DFT results

| Crystal | Space group | System | Functional | Remark | Electron band mass [m₀] | lab value |
|---|---|---|---|---|---|---|
| scheelite-type zirconium germanate | - | +4.5% shear strain between [100] and [001] | HSE06 | doubtful | 0.99 | - |
| strontium lanthanum aluminate (SrLaAlO4) | No. 107 | - | HSE06 | - | 0.57 | - |
| Pb5SiO8 | P-1 | - | LAK | doubtful | 1.42 | - |
| cubic cadmium selenide | No. 216 | +2.25% uniaxial strain along [111] | PBEsol | - | 0.05 | CdSe (F-43m): electron mass = 0.119 m_e (film, doped, 10.5 nm, 4.2 K, cyclotron resonance) |
| C4Cl3CoO4Si | No. 146 | -0.75% uniaxial strain along [11-20] | rVV10 | - | 3.50 | - |
| CH6BF4N3 | No. 160 | - | HSE06+D3 | - | 2.11 | - |
| KScSSe | No. 160 | - | PBEsol+U+SOC | - | 0.64 | - |
| wurtzite ZnTe | P63mc | +2% uniaxial strain along [11-20] | LDA (VWN) | - | 0.07 | unstrained ZnTe (F-43m): electron mass = 0.13 m_e |
| C14H12F12I2N2 | No. 2 | at 4 GPa | HISS | doubtful | 6.89 | - |
| HgB2C8N8 | P-3m1 | at 1 GPa | r²SCAN+D3(BJ) | - | 1.19 | - |
| CsClF2 | P63/mmc | - | r²SCAN | - | 1.60 | - |
| IGZO (InGaZnO4) | No. 160 | +0.5% biaxial strain in the (10-10) plane | PBEsol+D3 | - | 0.19 | unstrained InGaZnO4 (amorphous): electron mass = 0.34 m_e |